Computed values

crystal  space group  system  functional  result  observed
Hf2Rh  No. 139  -  r2SCAN  near-Fermi-level density of states (DOS, window half-width ≈ 0.2 eV) 0.681 states/eV per atom; average Fermi velocity 3.925 10⁵ m/s  -
RuIrNi3Al5  No. 99  (001) biaxial strain, ε = +3%  r2SCAN  out-of-plane strain normal to (001) -3.026 %  -
Fe7TlN2  No. 123  -  PET-OMat-S (machine-learned potential)  B0 144 GPa  -
wurtzite aluminum arsenide  -  [0001] axis strained by +2%, remaining dimensions unchanged  PBEsol+D3  harmonic average of the effective mass of holes over crystal directions 0.274 mₑ; strain energy per atom 4.379 meV per atom; stress along the uniaxial loading direction (positive for tension) 3.001 GPa  -
Rb2GeClBr5  I4mm  +2.4% biaxial strain in the (001) plane  HSE06  calculated minimum direct energy gap 2.270 eV  -
Sr2Pd4As3  No. 119  at 2 GPa  r2SCAN  ΔV/V0 -2.034 %  -
Ti2AuAg  No. 139  -  EAM (force field)  min. optical phonon freq. at Γ (imag. as negative) 97.84 1/cm  -
SiH2Br2  C2/c  -  rVV10  volume per atom 21.6 Å³ per atom  -
antimony pentachloride  No. 14  -  r2SCAN+D4  conduction-band effective mass 1.09 mₑ  -
silicon pyrophosphate  No. 176  -  revTPSS  volume per atom 11.8 Å³ per atom  SiP2O7 (P21/c): volume = 10.88 Å³/atom (diffraction)
PtCu5Al4  No. 156  (0001) biaxial strain, ε = -3.6%  HSE06  volume per atom 13.3 Å³ per atom  -
CuOI  Pna21  -  HSE06+D3(BJ)  calculated electronic band gap 0.28 eV  -
Ta3Fe5  R32  -  MACE-MPA-0 (machine-learned potential)  single-crystal elastic constant C44 77.59 GPa; Poisson's ratio (Hill) 0.321; longitudinal sound speed in the polycrystalline material 4.718 km/s; polycrystalline shear wave velocity 2.422 km/s; Debye temperature ΘD from the average sound velocity 338.4 K  -
silica  No. 40  at 12 GPa  PBEsol  calculated minimum direct energy gap 6.240 eV  SiO2 (P42/mnm) at ambient pressure: optical gap = 8.75 eV (single crystal, 290 K, optical absorption threshold)
Ni5TlAs  No. 123  -  PET-OMat-S (machine-learned potential)  formation enthalpy 0.00 eV per atom  -
CsAuS  No. 63  -  HSE06  calculated minimum direct energy gap 2.953 eV  -
TiMnCo2  No. 123  -  LDA (VWN)  net magnetic moment μ 1.15 μB per atom  -
copper(I) tetracyanoborate  No. 215  +2% equibiaxial strain in (110), other strain components zero  r2SCAN  strain energy per atom 4.463 meV per atom; mean in-plane stress (negative in compression) 2.591 GPa  -
Rh5Ge  No. 12  (001) biaxial strain, ε = +3%  PBEsol  calculated electronic band gap 0.00 eV  -
Ag2CO3  P21/m  +1% uniaxial strain along [001]  GW (G₀W₀@HSE06)  calculated minimum direct energy gap 3.586 eV  -
MgRh4Al3  No. 65  (001) biaxial strain, ε = +0.5%  r2SCAN  near-Fermi-level density of states (DOS, window half-width ≈ 0.2 eV) 0.173 states/eV per atom; strain energy per atom 0.705 meV per atom; mean in-plane stress (negative in compression) 1.857 GPa  -
KAgGaBO4  No. 82  -  SevenNet-l3i5 (machine-learned potential)  GH 33.16 GPa; VRH Young's modulus 90.60 GPa; single-crystal elastic constant C11 180.8 GPa; single-crystal elastic constant C12 67.48 GPa; single-crystal elastic constant C13 97.74 GPa; single-crystal elastic constant C33 131.6 GPa  -
GdCuAl4Ge2  No. 166  lattice parameters set to GdAuAl4Ge2 values  HSE06  calculated electronic band gap 0.00 eV  -
Ta4SnC2As  No. 187  (0001) biaxial strain, ε = +0.8%  PBEsol  near-Fermi-level density of states (DOS, window half-width ≈ 0.2 eV) 0.403 states/eV per atom; strain energy per atom 1.383 meV per atom; mean in-plane stress (negative in compression) 1.629 GPa  -